When ScNi2 (Fd-3m) is measured, a = 6.906 Å (diffraction). HSE06+D3 predicts that cubic intermetallic ScNi<sub>2</sub> (space group Fd-3m) has a unit-cell edge length a of 6.757 Å. When K2Te (Fm-3m) is measured, the volume is 45.15 Å³/atom (diffraction). B3LYP gives K2Te (space group Fm-3m) an average volume per atom of 47.3 Å^3/atom. As measured, CaCuP2O7 (P21/c) has a volume of 11.77 Å³/atom (diffraction). DFT-HSE06 gives monoclinic CaCuP<sub>2</sub>O<sub>7</sub> (space group P2<sub>1</sub>/c) an average volume per atom of 12.0 Å^3/atom. Experiment gives AgGaSe2 (I-42d) a C11 of 80.1 GPa (inelastic neutron scattering), a C12 of 51.6 GPa (inelastic neutron scattering) and a C13 of 52.6 GPa (inelastic neutron scattering). BLYP gives chalcopyrite silver selenogallate a polycrystalline shear modulus G of 17.7 GPa, an effective isotropic Young modulus Y of 46.5 GPa, a ν<sub>iso</sub> of 0.313, a C<sub>11</sub> of 58.7 GPa, a C<sub>12</sub> of 33.8 GPa and a C<sub>13</sub> of 34.0 GPa. Experimentally, Mg10Si3O14(OH)4 (superhydrous B, Pnnm) has a shear modulus of 96.99 GPa (Hill average of single-crystal elastic constants) and a Poisson's ratio of 0.24 (Hill average of single-crystal elastic constants). DFT-PBE gives orthorhombic Mg<sub>10</sub>Si<sub>3</sub>O<sub>14</sub>(OH)<sub>4</sub> (space group Pnn2) a polycrystalline shear modulus G of 86.2 GPa, an effective isotropic Young modulus Y of 213 GPa, a ν<sub>iso</sub> of 0.238, a C<sub>11</sub> of 250 GPa, a C<sub>12</sub> of 60.9 GPa and a C<sub>13</sub> of 87.6 GPa. r2SCAN+rVV10 gives L12 PdCu3 (space group Pm-3m) a heat of formation of -0.10 eV/atom. In experiments on K3Ta2AsS11 (Cc), the optical gap is 2.21 eV (powder, electronic absorption spectroscopy). DFT-HSE06 predicts that monoclinic K<sub>3</sub>Ta<sub>2</sub>AsS<sub>11</sub> (space group Cc) has a calculated bandgap energy of 2.82 eV. BLYP gives cubic intermetallic Zr<sub>3</sub>Al (space group Pm-3m) a total magnetic moment per atom of 0.00 μB per atom. Measurements on CaSiN2 (Pbca) find an optical gap of 4.5 eV (at an unstated temperature, by diffuse reflectance). r2SCANh predicts that orthorhombic calcium silicon nitride has a calculated direct band gap of 4.75 eV. vdW-DF2 gives CoPS3 (space group C2/m) (remark: in its own antiferromagnetic order) a total magnetic moment per atom of 0.00 μB per atom. Measurements on BaMn2As2 (I4/mmm) find a Debye temperature of 246 K (tetragonal ThCr2Si2-type, calorimetric, low-temperature heat capacity). SCAN gives BaMn2As2 (space group I4/mmm) a sound velocity, longitudinal of 4.00 km s⁻¹, a transverse sound velocity of 2.31 km s⁻¹ and a T<sub>D</sub> of 267 K. When Cs2NaBiCl6 (Fm-3m) is measured, the volume is 31.87 Å³/atom (298 K, diffraction). vdW-DF2 gives cubic Cs<sub>2</sub>NaBiCl<sub>6</sub> (caesium sodium bismuth chloride) (space group Fm-3m) an average volume per atom of 33.8 Å^3/atom. In experiments on LiBr (Fm-3m), the band gap is 7.6 eV (NaCl structure). HSEsol predicts that rocksalt lithium bromide (space group Fm-3m) has a calculated direct band gap of 6.23 eV. In experiments on Ni3Al (Pm-3m), the shear modulus is 77.8 GPa (L1_2), the Young's modulus is 201 GPa (γ', polycrystalline average), the Poisson's ratio is 0.3 (L1_2), the C11 is 230 GPa (L1_2, extrapolated to 0 K) and the C12 is 149 GPa (L1_2, extrapolated to 0 K). MS2 gives γ′-Ni3Al (space group Pm-3m) a polycrystalline shear modulus G of 108 GPa, an effective isotropic Young modulus Y of 276 GPa, a ν<sub>iso</sub> of 0.274, a C<sub>11</sub> of 286 GPa, a C<sub>12</sub> of 163 GPa and a C<sub>13</sub> of 163 GPa. As measured, Mg2Ge (Fm-3m) has a shear modulus of 46.9 GPa (single crystal, isotropic average of measured single-crystal elastic constants), a C11 of 117.9 GPa (sound velocities) and a C12 of 23 GPa (sound velocities). DFT-r2SCAN gives cubic dimagnesium germanide a polycrystalline shear modulus G of 49.6 GPa, an effective isotropic Young modulus Y of 115 GPa, a ν<sub>iso</sub> of 0.157, a C<sub>11</sub> of 124 GPa, a C<sub>12</sub> of 21.5 GPa and a C<sub>13</sub> of 21.5 GPa. optB88-vdW predicts that cubic titanium nickel oxide Ti<sub>4</sub>Ni<sub>2</sub>O (space group Fd-3m) has a heat of formation of -1.16 eV/atom.